Computed values

C2 N1 Np1 Zr2 in P4/nmm was studied in DFT-PBEsol, where its volume equals 13 Å³ per atom.

Al1 Be6 Fe7 in P4/mmm was studied in DFT-r2SCAN, where its volume equals 10 Å³ per atom.

Within r²SCAN+rVV10, Au2 Pd1 Rb2 in Cmce is found to have a volume of 27 Å³ per atom.

Within r²SCAN+rVV10, O36 Pb18 Ti5 W1 in Cm (treated as non-magnetic) is found to have a volume of 16 Å³ per atom.

Within r²SCAN+U, Ba2 Fe2 O6 Sr1 in I4/mmm is found to have a volume of 15 Å³ per atom.

As1 Cu2 O4 in I41/amd was studied in DFT-r2SCAN, where its volume equals 11 Å³ per atom.

Within DFT-r2SCAN, As3 Dy7 Se6 in P-31m is found to have a volume of 27 Å³ per atom.

Within r²SCAN+rVV10, Ge1 Nb3 S6 in R-3c is found to have a volume of 20 Å³ per atom. In experiments on Ge1 Nb3 S6 (P63/mcm), the volume is 19.47 Å³/atom (diffraction).

Be1 C1 N2 Si2 in I-4m2 was studied in DFT-HSE06, where its volume equals 9 Å³ per atom.

Within DFT-r2SCAN, F1 Hf1 O3 Pr1 in Fd-3m is found to have a volume of 13 Å³ per atom.

Ga1 O4 Sc1 Zn1 in P2/m was studied in DFT-r2SCAN, where its volume equals 11 Å³ per atom.

SrBiNiTaO6 in R3 was studied in DFT-HSE06, where its volume equals 13 Å³ per atom.

K2TlBiSe3 in P213 was studied in r²SCAN+rVV10, where its volume equals 32 Å³ per atom.

Within DFT-r2SCAN, Ba3 Ge1 O1 in Pnma is found to have a volume of 31 Å³ per atom.

Within DFT-r2SCAN, Cu1 K1 O4 Pb1 Sr2 in P-1 is found to have a volume of 18 Å³ per atom.

Within DFT-r2SCAN, B2AsP in Cmmm is found to have a volume of 13 Å³ per atom.